DFT results

According to DFT (PBEsol), antifluorite Li₂O ((111) plane strained biaxially by -0.8%) has a lattice parameter along the a axis of 4.568 angstrom, a density ρ of 2.083 g cm⁻³, an average nearest-neighbour interatomic distance of 1.973 angstrom, a shortest O–neighbor distance in the first coordination shell of 1.973 angstrom, a maximum distance from O to its first-shell neighbors of 1.993 angstrom and a relative change in the (111) interplanar spacing of 0.431 %. Experiment gives unstrained Li2O (CaF2 type, Fm-3m) a density of 2.013 g/cm³. Experiment gives unstrained Li2O (Fm-3m) a = 4.61 Å (300 K, neutron diffraction).

According to PBE+D3(BJ), HfTiBr₅Cl₃ [P1] ((001) plane strained biaxially by -1.5%) has a lattice parameter along the a axis of 6.108 angstrom, a unit cell dimension b of 6.264 angstrom, a lattice constant c of 7.758 angstrom, a density ρ of 4.247 g cm⁻³, an average nearest-neighbour interatomic distance of 2.406 angstrom and a shortest Cl–neighbor distance in the first coordination shell of 2.190 angstrom.